{"formula": "BaP2O6", "sg": "P-31m", "xc": "DSH", "calculated energy band gap [eV]": 8.61}
{"formula": "rhombohedral Ba2LaRuO6", "sg": "R-3, #148", "xc": "evGW0@r2SCAN", "remark": "not the ground state", "calculated energy band gap [eV]": 2.11}
{"formula": "orthorhombic LaScO3", "sg": "Pnma", "xc": "evGW0@r2SCAN", "calculated energy band gap [eV]": 7.17, "experiment": "band gap = 6.0 eV (onset of optical conductivity)"}
{"formula": "hexagonal zinc telluride", "sg": "P6422, #181", "xc": "DFT (r2SCAN)", "calculated energy band gap [eV]": 0.98, "experiment": "ZnTe (zinc blende, F-43m): band gap = 2.25 eV"}
{"formula": "orthorhombic LaWO4", "sg": "Cmmm, #65", "case": "at the lattice parameters of ScWO4", "xc": "hybrid DFT (HSE06)", "calculated energy band gap [eV]": 0.00}
{"formula": "LaNiAl4Ge2", "sg": "R-3m", "case": "+1% biaxial strain in the (0001) plane", "xc": "HISS+SOC", "calculated energy band gap [eV]": 0.00}
{"formula": "Al3BN2P2", "sg": "P-4m2", "case": "+2.4% biaxial strain in the (001) plane", "xc": "HISS", "calculated energy band gap [eV]": 1.83}
{"formula": "rhombohedral ordered Si0.5Ge0.125Sn0.375", "sg": "R3m, #160", "case": "(0001) plane strained biaxially by -2%", "xc": "DFT (r2SCAN)", "calculated energy band gap [eV]": 0.00}